{"formula": "rhombohedral CoMnF4", "sg": "R-3m", "xc": "r2SCAN+U", "maximum on-site magnetic moment [μ_B]": 4.38, "magnetisation μ0M [T]": 0.36, "min(E_non-FM) − EFM [meV per magnetic atom]": -11}
{"formula": "LiNbO3-type FeGaO3", "sg": "R3c", "xc": "r2SCAN+U", "maximum on-site magnetic moment [μ_B]": 3.93, "magnetisation μ0M [T]": 0.00, "min(E_non-FM) − EFM [meV per magnetic atom]": -148, "expt.": "FeGaO3 (Pc2_1n, Pna21): ordered moment 4.5 μB (for Fe, Fe2 site); FeGaO3 (orthorhombic Pc2_1n, Pna21): saturation moment per atom 0.09 μB (ceramic, 5 K, vibrating sample magnetometry)"}
{"formula": "orthorhombic BaEuSiO4", "sg": "Pnma", "xc": "DFT-r2SCAN", "maximum on-site magnetic moment [μ_B]": 6.78, "magnetisation μ0M [T]": 0.79, "min(E_non-FM) − EFM [meV per magnetic atom]": 1}
{"formula": "hexagonal LuRu3Si2", "sg": "P6/mmm", "xc": "DFT-r2SCAN", "remark": "the magnetic order is undecided", "maximum on-site magnetic moment [μ_B]": 0.33, "magnetisation μ0M [T]": 0.12, "absolute value of the spin polarization at EF [%]": 20, "min(E_non-FM) − EFM [meV per magnetic atom]": 3}
{"formula": "rhombohedral Li3PbF6", "sg": "R3", "xc": "rev-vdW-DF2", "maximum on-site magnetic moment [μ_B]": 0.06, "magnetisation μ0M [T]": 0.04, "absolute value of the spin polarization at EF [%]": 26}
{"formula": "hexagonal MgNiN", "sg": "P-6m2", "xc": "DFT-r2SCAN", "maximum on-site magnetic moment [μ_B]": 0.57, "magnetisation μ0M [T]": 0.00, "min(E_non-FM) − EFM [meV per magnetic atom]": -33}
{"formula": "Er2MgZr", "sg": "Fm-3m", "xc": "DFT-r2SCAN", "remark": "4f moments left out", "maximum on-site magnetic moment [μ_B]": 1.27, "magnetisation μ0M [T]": 0.00, "absolute value of the spin polarization at EF [%]": 0.0, "min(E_non-FM) − EFM [meV per magnetic atom]": -25}
{"formula": "hexagonal PbNbTe2", "sg": "P-6m2", "xc": "r2SCAN+rVV10", "remark": "the magnetic order is undecided", "maximum on-site magnetic moment [μ_B]": 0.15, "magnetisation μ0M [T]": 0.03, "absolute value of the spin polarization at EF [%]": 35, "min(E_non-FM) − EFM [meV per magnetic atom]": 1}